Simulation summary

compound	symmetry	functional	remark	calculated band gap [eV]	lab value
samarium tantalate	P2/c	DFT-HSE06	4f levels left out	5.63	SmTaO4 (C2/c): optical gap 3.68 eV (diffuse reflectance)
calcium tantalum oxynitride	P21/c	DFT-HSE06	-	2.41	CaTaO2N (alloy, Pnma): band gap 2.6 eV
LaRu2SiAs	I4mm	DFT-HSE06	-	0.00	-
Y6AuBr10	P-1	r2SCAN+rVV10	-	0.00	-
α-ferrous sulfate	-	DFT-HSE06	-	4.21	-
NaInI2	R3m	DFT-HSE06	-	2.65	-
Li2ScIO6	R3	DFT-HSE06	-	4.67	-
C16H9N3O2S2	P21	r2SCAN+rVV10	-	1.55	-